When Cl$_{4}$MnNa$_{2}$ (Pbam, #55) (ferromagnetic configuration) is calculated with r2SCAN, the magnetic moment is 0.71 μB/atom.
We ran PBEsol on MgMnO$_{2}$ (P4/mmm, #123) (remark: not the ground state) and found that its magnetic moment is 0.79 μB/atom.
We ran PBE on MnPd2Sb (P4/mmm) (spins alternating (001) planes) and found that its magnetic moment is 0.00 μB/atom. Measurements on MnPd2Sb (Fm-3m) find a saturation moment per atom of 1.1 μB (powder).
We ran LDA on As$_{2}$CaCoNi (I-4m2, #119) ((110)-plane biaxial strain: +2%, cell clamped out of plane) and found that its magnetic moment is 0.10 μB/atom.
When HfN$_{2}$V (P4/mmm, #123) (ferromagnetic configuration) is calculated with PBE, the magnetic moment is 0.28 μB/atom.
When MnFe2 (Cmmm) (+1.5% biaxial strain in the (001) plane, other dimensions held) is calculated with revPBE, the magnetic moment is 1.81 μB/atom.
When CoFeMnNi (Pmmm, #47) is calculated with PBEsol, the magnetic moment is 1.04 μB/atom. In the lab, CoFeMnNi (fcc, Fm-3m) shows a saturation moment per atom of 0.19 μB (as-cast, not at 0 K).
When HfO$_{6}$SrTi$_{2}$ (R32, #155) is calculated with PBE, the magnetic moment is 0.16 μB/atom.
When PbRuS$_{4}$ (Cmmm, #65) is calculated with PBE, the magnetic moment is 0.00 μB/atom.
We ran HSEsol on Cr$_{2}$F$_{2}$GeO$_{4}$ (Pnma, #62) (remark: not the ground state) and found that its magnetic moment is 0.67 μB/atom.
When Cd$_{2}$Co$_{3}$N$_{2}$Ni$_{3}$ (Pmmm, #47) (uniaxial strain ε = +1.5% along [100]) is calculated with r2SCAN, the magnetic moment is 0.48 μB/atom.
When a free-standing 2D crystal of MoPtTe$_{4}$ is calculated with PBE, the magnetic moment is 0.11 μB/atom.
When BiF$_{6}$Mn (Cmme, #67) is calculated with PBE+U, the magnetic moment is 0.00 μB/atom.
When Ga$_{2}$Lu$_{3}$Mn$_{3}$Si (P-6, #174) ((0001)-plane biaxial strain: -3%, cell clamped out of plane) is calculated with PBEsol, the magnetic moment is 0.78 μB/atom.
When LuMn$_{5}$ (P6/mmm, #191) (fixed LuNi$_{5}$ cell) is calculated with r2SCAN, the magnetic moment is 1.67 μB/atom.
We ran PBEsol+U on perovskite F$_{3}$FeK (remark: not the ground state) and found that its magnetic moment is 0.00 μB/atom.
When AsB$_{2}$CoFe$_{4}$ (I4/mcm, #140) is calculated with PBE, the magnetic moment is 0.89 μB/atom.
When AgCrS2 (R3m) (-2% uniaxial strain along [0001]) is calculated with PBE, the magnetic moment is 0.75 μB/atom.
When AgF$_{4}$LiMn (P4$_{1}$22, #91) is calculated with PBE+U, the magnetic moment is 0.71 μB/atom.
We ran PBE on Co$_{2}$GeSi (P4/mmm, #123) and found that its magnetic moment is 0.35 μB/atom.
When Cr$_{2}$I$_{2}$OTe (Pmm2, #25) is calculated with rev-vdW-DF2, the magnetic moment is 1.01 μB/atom.
We ran PBE+U on CCo$_{4}$Eu (P6/mmm, #191) and found that its magnetic moment is 0.52 μB/atom.
When rutile-type F$_{2}$Mn is calculated with r2SCANh, the magnetic moment is 0.00 μB/atom.
We ran PBE+U on CrO$_{4}$VZn (Imma, #74) and found that its magnetic moment is 0.00 μB/atom.
We ran PBE+U on Gd2Pt3Si2 (Pbam) and found that its magnetic moment is 0.00 μB/atom.
When Al$_{3}$Eu$_{2}$Ga (R-3m, #166) ((0001)-plane biaxial strain: -2.25%, cell clamped out of plane) is calculated with PBEsol, the magnetic moment is 2.31 μB/atom.
We ran PBE on Co$_{2}$Pd (P6$_{3}$/mmc, #194) and found that its magnetic moment is 1.34 μB/atom.
When FeCo2Ni4Cu (Pmm2) is calculated with PBEsol, the magnetic moment is 1.00 μB/atom.
When tolbachite (CuCl2) (C2/m) is calculated with PBE+D4, the magnetic moment is 0.33 μB/atom.
When BiLaO$_{6}$RuSc (R3, #146) is calculated with r2SCAN+rVV10, the magnetic moment is 0.10 μB/atom.
We ran PBE on Mn$_{2}$NiZn (P4/mmm, #123) and found that its magnetic moment is 1.79 μB/atom.
When kagome FeGe (ferromagnetic configuration) is calculated with PBE, the magnetic moment is 0.68 μB/atom. Measurements on FeGe (P213) find a net moment of 0.5 μB/atom (on a bulk sample).